First-principles data

Q: What does DFT-LDA give for Ga2AlNP2 (space group Imm2)?
A: The mean atomic volume is 16.2 Å³ per atom.

Task: estimate the MACE-MPA-0+D3(BJ) (machine-learned potential) result for ZnSiO3 (space group Amm2).
Answer: E_f -2.34 eV per atom
Experiment gives ZnSiO3 (phase not stated) a formation enthalpy of -1260 kJ/mol, or -2.612 eV/atom (298 K).

Q: What does MACE-MPA-0 (machine-learned potential) give for PdAuNiSn2 intermetallic (space group P3m1) ((10-10) in-plane biaxial strain of +1%, no out-of-plane cell relaxation)?
A: The E_strain is 2.512 meV per atom and the avg. in-plane stress (+ = tension) is 2.063 GPa.

Task: estimate the MACE-MPA-0 (machine-learned potential) result for In3Pt2 intermetallic (space group C2/m).
Answer: mean atomic volume 20.7 Å³ per atom

Q: What does r2SCAN meta-GGA give for Zr8HfTiGa2 intermetallic (space group I4/mmm)?
A: The E_f is -0.15 eV per atom.

Task: estimate the PET-OMat-S (machine-learned potential) result for Hf4W (space group I4/m).
Answer: mean atomic volume 21.1 Å³ per atom

Task: estimate the WC result for the calcium tin selenide CaSnSe2 (space group R-3m).
Answer: CBM effective mass 0.19 mₑ

Q: What does DFT-LDA give for zinc-blende GaSb (space group F-43m) (+3% biaxial strain in the (110) plane)?
A: The E_strain is 17.56 meV per atom and the avg. in-plane stress (+ = tension) is 3.272 GPa.

Task: estimate the WC result for BaS2 (space group Immm) (+3.6% biaxial strain in the (010) plane).
Answer: calculated direct band gap 1.031 eV

Task: estimate the DFT (PBEsol) result for the silver gallium sulfide AgGaS2 (space group R3m).
Answer: structural energy difference relative to the P3m1 form 37.57 meV per atom

Q: What does DFT (PBEsol) give for the yttrium gallium oxide Y3GaO6 (space group R3)?
A: The CBM effective mass is 0.44 mₑ.

Q: What does r2SCAN meta-GGA give for LaCuGa intermetallic (space group C2/m) (remark: doubtful: the average over energy may be far from the value at the Fermi level itself, and can even change the other way)?
A: The near-Fermi-level density of states (DOS, window half-width ≈ 0.2 eV) is 0.660 states/eV per atom.

Task: estimate the DFT (PBEsol) result for Sn3Ge (space group C2/m).
Answer: near-Fermi-level density of states (DOS, window half-width ≈ 0.4 eV) 0.174 states/eV per atom

Task: estimate the PET-OMat-S (machine-learned potential) result for the hafnium ruthenium cobalt phosphide HfRuCoP2 (space group I-4m2).
Answer: bulk modulus B 205 GPa

Q: What does PET-OMAD-S (machine-learned potential) give for the cesium magnesium tin telluride Cs2Mg2SnTe4 (space group C2/m)?
A: The bulk modulus B is 20 GPa.

Task: estimate the DFT-LDA result for the cobalt phosphide CoP (space group I41md).
Answer: mean atomic volume 11.3 Å³ per atom
Experimentally, CoP (Pnma) has a volume of 11.66 Å³/atom (diffraction).